First-principles data

formula, space group, method, resistivity at 300 K [μΩ cm], experiment
AsLi2Rh3, P-3m1, PBEsol, 7.8, -
N3SiTi4, R-3m, r2SCAN, 39.7, -
B2CTi2, R-3m, r2SCAN, 6.6, -
HfMo5Ta6, P4/mmm, r2SCAN, 19.4, -
CaLi2O, P4/nmm, PBEsol, 27.4, -
CSi2Ti6, P-62m, r2SCAN, 19.2, -
Be2C3Ti2, R-3m, r2SCAN, 12.8, -
fluorite-type lanthanum dihydride, -, r2SCAN, 21.1, resistivity 30 μΩ cm (295 K)